TlInSe2 (I4/mcm): calculated and measured properties

### Electron mobility at 300 K
| source | value | notes |
|---|---|---|
| AMSET without the carriers' screening of phonons (r²SCAN's bands fitted to HSE06's, with spin-orbit coupling) | 25 cm²/(V s) | calculated |
| lab | 225 cm²/(V s) | - |

### C12
| source | value | notes |
|---|---|---|
| DFT (r2SCAN) | 16.85 GPa | calculated |
| DFT-LDA | 22.08 GPa | calculated |
| PET-OMat-S (machine-learned potential) | 13.88 GPa | calculated |
| DFT (PBE) | 15.03 GPa | calculated |
| lab | 12.59 GPa | single crystal, ultrasonic pulse-echo overlap |

### Direct gap
| source | value | notes |
|---|---|---|
| DFT (r2SCAN) | 1.04 eV | calculated |
| DFT (PBE) | 0.74 eV | calculated |
| hybrid DFT (HSE06) | 0.83 eV | calculated |
| DFT-LDA | 0.16 eV | calculated |
| DFT (PBEsol) | 0.23 eV | calculated |
| r²SCAN+rVV10 | 0.67 eV | calculated |
| LDA (VWN) | 0.21 eV | calculated |
| HSE06+D3 | 0.93 eV | calculated |
| GW (G0W0 from PBE) | 0.94 eV | calculated |
| lab | 1.36 eV | smallest direct gap, TlSe type, single crystal, forbidden direct transition, extrapolated to zero pressure, optical absorption |